Computed values

With PBEsol+D3(BJ), we obtain for In2TeSe (Pmn21) a harmonic mean of the directional hole effective masses of 0.525 m_e.

With HSE06@PBE, we obtain for the (110) vacancy-ordered double perovskite Cs₂PbCl₆ surface (Fm3̄m) (t_film = 11.5 Å) a calculated Eg of 2.55 eV.

With DFT (PBEsol), we obtain for a neutral Ti vacancy (site 3 of 3) in Ti3AlO6 (R3) (40-atom cell) a mean radial displacement of the defect's first coordination shell (positive outward) of 0.123 Å and a max. displacement of host atoms of 0.159 Å.

Calculations on an oxygen-for-sulfur substitution (O_{S}) in hafnium sulfide (Hf₂S) (P6₃/mmc) (sublattice concentration 1/8) with DFT (PBE) yield an electronic density of states near the Fermi level (within about 0.4 eV) of 0.419 states/eV per atom.

Calculations on an arsenic-for-silicon substitution (As_{Si}) (site 3 of 4) in ordered Sn₀.₄Ge₀.₂Si₀.₄ (Imm2) (25% As substitution) with r2SCAN meta-GGA yield an electronic density of states near the Fermi level (within about 0.4 eV) of 0.161 states/eV per atom.

Calculations on BiSbSTe₂ (R3m) with PET-OMat-S+D3(BJ) (machine-learned potential) yield a single-crystal elastic constant C44 of 20.93 GPa and a Voigt-Reuss-Hill Poisson ratio ν_VRH of 0.311.

With r2SCAN meta-GGA, we obtain for a neutral sulfur vacancy defect (v_{S}) (next to 3 Al and 1 Cd) in cadmium aluminum chromium sulfide (Cd₂Al₃CrS₈) (R3̄m) (28 atoms/cell) a total spin moment per cell of 6 μB and a highest spin moment of any atom of 2.788 μB.

When TiO2 (P42/mnm) is measured, the ionisation energy is 8.2 eV ((110) face). With DFT (PBEsol), we obtain for the (100) facet of rutile (TiO₂) (t_film = 13.9 Å) a valence band maximum below the vacuum level of 7.60 eV.